{"compound": "Mg4MnSTe4", "space_group": "I-4", "system": "(100) surface, 4.9 Å film", "method": "HSE06 hybrid DFT", "calculated band gap Eg [eV]": 2.2}
{"compound": "AlZn2SrSi(100) surface", "space_group": "I4mm, no. 107", "system": "8.5-Å-thick slab", "method": "DFT-LDA", "calculated band gap Eg [eV]": 0.0}
{"compound": "Al3PtRu2(100) surface", "space_group": "Cmmm, no. 65", "system": "8.4-Å-thick slab", "method": "HSE06 hybrid DFT", "calculated band gap Eg [eV]": 0.0}
{"compound": "Fe13InGa2", "space_group": "Amm2", "method": "r2SCAN meta-GGA", "calculated band gap Eg [eV]": 0.0}
{"compound": "tungsten tetrachloride", "space_group": "C2/m, no. 12", "method": "PBE0-1/3", "calculated band gap Eg [eV]": 2.4}
{"compound": "PtIr2(100) surface", "space_group": "I4/mmm, no. 139", "system": "5.5-Å-thick slab", "method": "HSEsol+SOC", "calculated band gap Eg [eV]": 0.0}
{"compound": "Ba2SrIn", "space_group": "I-4", "system": "(100) surface, 14.1 Å film", "method": "HSE06 hybrid DFT", "calculated band gap Eg [eV]": 0.0}
{"compound": "KBr", "space_group": "R3m", "method": "GGA-PBEsol", "calculated band gap Eg [eV]": 4.2, "experiment": "KBr (Fm-3m): band gap = 7.4 eV"}
{"compound": "TiMnIrZn", "system": "(110) film, about 8 Å thick, with Zr for the outermost Ti", "method": "r2SCAN meta-GGA", "calculated band gap Eg [eV]": 0.0}
{"compound": "Ni8ScP2(001) surface", "space_group": "C2/m, no. 12", "system": "20.2-Å-thick slab", "method": "HSE06 hybrid DFT", "calculated band gap Eg [eV]": 0.0}
{"compound": "Cu2GeS2Se", "space_group": "Imm2", "system": "(010) surface, 22.4 Å film", "method": "HISS", "calculated band gap Eg [eV]": 1.1}
{"compound": "AuAg2RbSe2", "space_group": "C2/m, no. 12", "method": "HSE06 hybrid DFT", "calculated band gap Eg [eV]": 2.5}
{"compound": "Ga2InPSb2(010) surface", "space_group": "Cm, no. 8", "system": "8.5-Å-thick slab", "method": "DFT-LDA", "calculated band gap Eg [eV]": 0.9}
{"compound": "Al7Ga5(100) surface", "space_group": "C2/m, no. 12", "system": "19.7-Å-thick slab", "method": "HSE03", "calculated band gap Eg [eV]": 0.0}
{"compound": "CaBSi(11-20) surface", "space_group": "P-6m2, no. 187", "system": "10.6-Å-thick slab", "method": "WC", "calculated band gap Eg [eV]": 0.0}
{"compound": "K2HOBr", "space_group": "P21/m, no. 11", "method": "GGA-PBEsol", "calculated band gap Eg [eV]": 3.6}
{"compound": "CrMgF6(11-20) surface", "space_group": "P312, no. 149", "system": "7.2-Å-thick slab", "method": "HSE06 hybrid DFT", "calculated band gap Eg [eV]": 0.6}
{"compound": "Mo4WNb2(100) surface", "space_group": "Fmm2, no. 42", "system": "4.7-Å-thick slab", "method": "HSE06 hybrid DFT", "calculated band gap Eg [eV]": 0.0}
{"compound": "Zn4BeSe3Te2(100) surface", "space_group": "Imm2, no. 44", "system": "8.1-Å-thick slab", "method": "HSE06 hybrid DFT", "calculated band gap Eg [eV]": 2.6}
{"compound": "Sr2Si3", "space_group": "Cmcm, no. 63", "method": "HSE06 hybrid DFT", "calculated band gap Eg [eV]": 0.0}
{"compound": "Co5Ru2", "system": "slab cut parallel to the (0001) plane, ~14 Å thick ({111} of the parent cubic lattice)", "method": "HISS", "calculated band gap Eg [eV]": 0.0}
{"compound": "CdAg2SiTe4", "space_group": "Fmm2, no. 42", "method": "GGA-PBEsol", "calculated band gap Eg [eV]": 0.2}
{"compound": "Zn3Cd2S4Se", "space_group": "P1", "method": "GGA-PBEsol", "calculated band gap Eg [eV]": 1.4}
{"compound": "VCoS3(100) surface", "space_group": "P21/m, no. 11", "system": "5.8-Å-thick slab", "method": "HSE06 hybrid DFT", "calculated band gap Eg [eV]": 0.0}